Computed values

We ran r²SCAN+rVV10 on the SrZnBi2 (021) surface in Cmcm and found that its work function is 4.0 eV. We ran r²SCAN on HfSi2O6 in C2/c and found that its lattice thermal conductivity along a at 300 K by the Boltzmann equation in r2SCAN is 9.54 W/(m K), its lattice thermal conductivity along b at 300 K by the Boltzmann equation in r2SCAN is 9.72 W/(m K), its lattice thermal conductivity along c at 300 K by the Boltzmann equation in r2SCAN is 13.74 W/(m K), its free path beyond which half of the heat is carried at 300 K by the Boltzmann equation in r2SCAN is 49.9 nm, its mean lattice thermal conductivity with one isotope of each element at 300 K by the Boltzmann equation in r2SCAN is 10.81 W/(m K) and its share of the heat-carrying phonons' scattering that is by four-phonon collisions at 300 K by the Boltzmann equation in r2SCAN is 11.5 %. When Rb2WO4 in C2/m is calculated with r²SCAN+rVV10, the theoretical band gap is 5.2 eV. We ran Boltzmann equation in r²SCAN+U on FePtO4 in Cmmm and found that its share of the lattice thermal conductivity that is tunnelling between modes at 300 K by the Boltzmann equation in r2SCAN+U is 0.41 % and its mean width of the phonons, as a share of their frequency, in r2SCAN+U at 300 K is 0.8 %. We ran r²SCAN, with independent particles on AcMg4Tl2 in P42/mnm and found that its film's extinction coefficient k at 193 nm is 1.70 and its film's refractive index n at 193 nm is 0.44. When Ba3Sb2O6 in P-1 is calculated with r²SCAN, the shear modulus is 20 GPa and the Young's modulus is 53 GPa. When Sc2ZnN in Cmcm is calculated with isotropic Eliashberg theory in r²SCAN, the superconducting temperature by isotropic Eliashberg theory is 0.1 K. We ran r²SCAN on ZnV3O7 in Pnma and found that its bulk modulus is 82 GPa. When Li4CuGa3 in P-4m2 is calculated with r²SCAN, the product of λ and the phonons' mean square energy in r2SCAN, with any correction for spin-orbit coupling is 228 meV² and the logarithmic mean energy of the phonons that couple in r2SCAN, with any correction for spin-orbit coupling is 19.1 meV. We ran r²SCAN on Hf2Ta2C3 in C2/m (remark: with spin-orbit coupling) and found that its energy above competing phases is 43 meV/atom. Measurements on BaZnO2 (P3121) find a volume of 16.84 Å³/atom (diffraction). When barium zincate in P3121 is calculated with r²SCAN+rVV10, the volume is 17 Å³/atom. When Mn3Cr(PO4)4 in P-1 (temperature: 300) is calculated with r²SCAN+U, the share of the heat-carrying phonons' scattering that is by four-phonon collisions at 300 K by the Boltzmann equation in r2SCAN+U is 12.2 % and the free path beyond which half of the heat is carried at 300 K by the Boltzmann equation in r2SCAN+U is 19.1 nm. When strontium tellurate in Pbcn (temperature: 300) is calculated with HSE06, the lattice thermal conductivity in its best direction at 300 K by the Boltzmann equation in HSE06 is 4.61 W/(m K), the mean lattice thermal conductivity with one isotope of each element at 300 K by the Boltzmann equation in HSE06 is 3.45 W/(m K), the share of the heat-carrying phonons' scattering that is by four-phonon collisions at 300 K by the Boltzmann equation in HSE06 is 5.0 %, the free path beyond which half of the heat is carried at 300 K by the Boltzmann equation in HSE06 is 31.8 nm, the lattice thermal conductivity along a at 300 K by the Boltzmann equation in HSE06 is 3.39 W/(m K) and the lattice thermal conductivity along b at 300 K by the Boltzmann equation in HSE06 is 2.24 W/(m K). We ran r²SCAN on ZrZnGa2 in P4/mmm and found that its product of λ and the phonons' mean square energy in r2SCAN, with any correction for spin-orbit coupling is 97 meV² and its logarithmic mean energy of the phonons that couple is 18.3 meV. We ran r²SCAN+rVV10 on RbY(SeO4)2 in P-3m1 and found that its shear modulus is 19 GPa and its Young's modulus is 47 GPa. When the Mg3OsO6 (01-12) surface in R-3 is calculated with r²SCAN, the surface energy is 1.1 J/m2.